According to r2SCAN+rVV10, rock salt FK has a longitudinal speed of sound of 4.89 km/s, a transverse speed of sound of 2.67 km/s and a Debye temperature of 325 K. Experiment gives FK (Fm-3m) a longitudinal speed of sound of 4.64 km/s (298 K), a transverse speed of sound of 2.609 km/s (rock salt, 298 K, Hill average of single-crystal constants, ultrasonic pulse) and a Debye temperature of 335 K.
According to revPBE, rhombohedral MnPSe3 in R-3 (remark: it relaxed far from the starting structure) has a volume of 34.5 Å³/atom.
According to HSE06+D3, monoclinic AlCl3 in C2/m has a calculated band gap of 6.64 eV.
According to LAK, ScRh3 in Pm-3m has a magnetic moment of 0.00 μB/atom.
According to DFT-PBE, orthorhombic Fe2MgO4 in Imma has a lattice constant b of 5.995 Å and a lattice constant c of 8.345 Å.
According to DFT (LDA), BaEu2ZnO5 in Pnma has a calculated band gap of 0.00 eV.
According to revPBE+D3, cubic Fe2SnV in Fm-3m has a spin moment of Fe of 1.32 μB and a spin moment of V of 0.00 μB.
According to LAK, hexagonal O10P4 in R3c has a formation energy of -2.06 eV/atom. When it is measured, the formation enthalpy is -713.2 kcal/mol (hexagonal (H form), 298 K).
According to r2SCAN+D4, cubic Au3Ba4Ge20 in Pm-3n has a formation energy of -0.36 eV/atom.
According to r2SCAN+D3, tetragonal Ag2KS4Sb in I-42m has a volume of 24.6 Å³/atom. In experiments on it, the volume is 25.01 Å³/atom (diffraction).
At the vdW-DF-cx level, tongbaite (C2Cr3) shows a magnetic moment of 0.00 μB/atom.
At the optB86b-vdW level, Tl2TeI6 in P21/c shows a lattice constant a of 7.699 Å, a lattice constant b of 8.269 Å, a lattice constant c of 13.598 Å and a cell angle β of 123.71 degrees. As measured, it has a = 7.765, b = 8.174, c = 13.756 Å (X-ray powder diffraction, on the paper's own axes).
According to rVV10, C15 ScIr2 in Fd-3m has a formation energy of -0.72 eV/atom. When ScIr2 (Fd-3m) is measured, the formation enthalpy is -199 kJ/mol (by direct synthesis calorimetry).
According to rev-vdW-DF2, orthorhombic S3SnZr in Pnma has a formation energy of -1.21 eV/atom.
At the r2SCANh level, δ-AuSn shows a formation energy of -0.11 eV/atom. In experiments on it, the formation enthalpy is -31 kJ/mol (nickel arsenide structure).
According to G₀W₀@r2SCAN, rhombohedral BiI3 (using the r2SCAN-rVV10 relaxed structure) has a calculated band gap of 3.60 eV. As measured, it has a band gap of 1.7 eV.
At the revPBE+D3 level, cubic IK in Fm-3m (remark: without LO-TO splitting) shows a highest zone-center phonon of 105 cm-1. In the lab, IK (Fm-3m) shows a highest zone-centre phonon of 101 cm⁻¹ (film, far-infrared transmission).
According to AM05, monoclinic NbSe3 in P2_1/m has an isotropic shear modulus of 12.3 GPa, an isotropic Young's modulus of 29.6 GPa, an isotropic Poisson's ratio of 0.200, an elastic constant C11 of 4.5 GPa, an elastic constant C12 of 2.8 GPa and an elastic constant C13 of 9.1 GPa. Experimentally, it has a Young's modulus of 250 GPa (298 K, along chain axis, vibrating reed).
According to r2SCAN+D3, rutile O2Ru has a spin moment of Ru of 0.74 μB.
At the HSE06+D3 level, BaDy2CuO5 in Pnma (remark: 4f levels left out) shows a calculated least direct gap of 3.79 eV.
At the PBE+U level, skutterudite CeFe4P12 shows a volume of 13.9 Å³/atom.
According to HSE06+D3, monoclinic GdH2NO5 in P2_1 has a calculated band gap of 5.74 eV.
At the MS2 level, CsSCN in Pnma shows an isotropic shear modulus of 4.20 GPa, an isotropic Young's modulus of 11.3 GPa, an isotropic Poisson's ratio of 0.345, an elastic constant C11 of 18.6 GPa, an elastic constant C12 of 6.1 GPa and an elastic constant C13 of 12.9 GPa.
At the OFR2 level, cubic Si3U in Pm-3m shows a magnetic moment of 0.00 μB/atom.